Calculated properties

DFT-LDA gives Mg4Au3Pb in R-3m (remark: doubtful: it includes the strain energy of another functional's geometry) a formation enthalpy of -0.47 eV per atom.
r2SCAN meta-GGA predicts that TaNi3 in Pmmn (-2% uniaxial strain along [100]) has an a-axis length of 4.127 Å, a lattice parameter b of 5.084 Å, a c lattice constant of 4.544 Å, a crystal density of 12.44 g/cm³, a nearest-neighbor distance averaged over all atoms of 2.515 Å and a minimum distance from Ni to its nearest neighbors of 2.505 Å. As measured, TaNi3 (Pmmn) has a = 4.24, b = 5.1, c = 4.52 Å (diffraction, on the paper's own axes).
PET-MAD-S 1.6 (machine-learned potential) predicts that YCu4Al2 in I4/mmm (-1.2% biaxial strain in the (001) plane) has an E_strain of 3.790 meV/atom and a mean in-plane normal stress in the tension-positive convention of -3.508 GPa.
r2SCAN meta-GGA predicts that Mg4Sn3GeAs8 in P1 has a calculated minimum direct band gap of 1.079 eV.
LAK gives HfIrSn in Pnma (remark: doubtful: it includes the strain energy of another functional's geometry) an energy difference ΔE with respect to the P-62m phase of 204.3 meV/atom.
GGA-PBEsol gives Ba4SrTe5 in R-3m a formation enthalpy of -1.78 eV per atom.
r2SCAN+rVV10 gives Ni6Pd2Sn3Sb in Pmm2 (+1% uniaxial strain along [001]) a D(E) averaged from about 0.4 eV below to about 0.4 eV above E_F of 0.614 states/eV per atom, an E_strain of 0.737 meV/atom and a uniaxial stress (tension positive) of 1.436 GPa.
HSE06+D3 predicts that C10H10O2S2 in C2/c (+1.5% biaxial strain in the (010) plane, other dimensions held) has a nearest-neighbor distance averaged over all atoms of 1.181 Å, a minimum distance from O to its nearest neighbors of 1.353 Å and a longest O bond length in the first coordination shell of 1.421 Å.
r2SCAN meta-GGA gives BaRh3Sn2 in P6/mmm (-3% biaxial strain in the (11-20) plane) a mean in-plane normal stress in the tension-positive convention of -7.856 GPa.
r2SCAN meta-GGA gives ferroelectric LiTaO3 (+2% uniaxial strain along [1-100]) (remark: doubtful) a hole conductivity effective mass (directional harmonic mean) of 2.071 m_e.
GGA-PBEsol gives Ti2VSi3 in Amm2 (-0.5% biaxial strain in the (010) plane) a cell volume per atom of 13.6 Å³ per atom.
vdW-DF-C09 predicts that HfVS3Te in P3m1 has a D(E) averaged from about 0.2 eV below to about 0.2 eV above E_F of 0.437 states/eV per atom, a spin polarisation near the Fermi level of 65.34 % and a largest single-site spin moment (m_max) of 1.165 μ_B.
optB86b-vdW gives V5Se2S2 in C2/m (+3.6% biaxial strain in the (001) plane) a D(E) averaged from about 0.2 eV below to about 0.2 eV above E_F of 0.755 states/eV per atom.
r2SCAN meta-GGA gives BaScGeF in P4/nmm (on the lattice of BaScSiF) a G_H of 23.28 GPa, an E_Hill of 59.48 GPa, a C11 of 93.51 GPa, a C12 of 22.72 GPa and a C13 of 33.22 GPa.
HSE06 hybrid DFT gives Ru7Al3 in C2/m a calculated band gap E_g of 0.00 eV.
GGA-PBEsol gives PdAu in R-3m a cell volume per atom of 15.7 Å³ per atom.